DFT results

- InBAs2 (I-42d, No. 122): HSE06 hybrid DFT calculated minimum direct band gap 1.33 eV, bandgap calculated with spin–orbit coupling (SOC) 1.21 eV
- InBiF6 (R-3, No. 148): r2SCAN+rVV10 calculated minimum direct band gap 5.14 eV
- Na8GaAl4HSi6BO26F (P1): HSE06 hybrid DFT calculated minimum direct band gap 5.02 eV, bandgap calculated with spin–orbit coupling (SOC) 5.02 eV
- Be3Zn2MgS6 (Pna2_1, No. 33): HSE06 hybrid DFT calculated minimum direct band gap 4.89 eV
- GaSeBr (P3m1, No. 156): HSE06 hybrid DFT calculated minimum direct band gap 2.60 eV
- Zn2Sc2O5 (R3m): HSE06 hybrid DFT calculated minimum direct band gap 4.26 eV
- Cu2RhSiSe4 (I-42m): HSE06 hybrid DFT calculated minimum direct band gap 1.01 eV, density ρ 5.53 g/cm³, formation energy with respect to competing phases 174 meV atom⁻¹
- IrFeTa2GeSb (Pmn2_1, No. 31): HSE06 hybrid DFT calculated minimum direct band gap 1.84 eV
- MnF2 (Pbca, No. 61): r2SCAN+U calculated minimum direct band gap 3.98 eV [observed: MnF2 (rutile, P42/mnm): band gap 9.0 eV]
- Co4Sc3Cr2V3O16 (P2): HSE06 hybrid DFT calculated minimum direct band gap 2.79 eV
- MoMgCa2O6 (R3, No. 146): HSE06 hybrid DFT calculated minimum direct band gap 3.93 eV, bandgap calculated with spin–orbit coupling (SOC) 3.92 eV
- ordered W0.5Mo0.5O3 (P-1, No. 2): HSE06 hybrid DFT calculated minimum direct band gap 3.19 eV, bandgap calculated with spin–orbit coupling (SOC) 3.13 eV
- H8Si9C4O15F6 (P1): HSE06 hybrid DFT calculated minimum direct band gap 5.20 eV
- Mn2Y2Ca2O9 (P321, No. 150): HSE06 hybrid DFT calculated minimum direct band gap 3.91 eV, density ρ 4.73 g/cm³, formation energy with respect to competing phases 84 meV atom⁻¹
- ThP2O7 (P-1, No. 2): HSE06 hybrid DFT calculated minimum direct band gap 7.42 eV, bandgap calculated with spin–orbit coupling (SOC) 7.35 eV
- Ta2O5 (C2/m, No. 12): HSE06 hybrid DFT calculated minimum direct band gap 4.15 eV [observed: Ta2O5 (Amm2): band gap 4.0 eV (powder, diffuse reflectance)]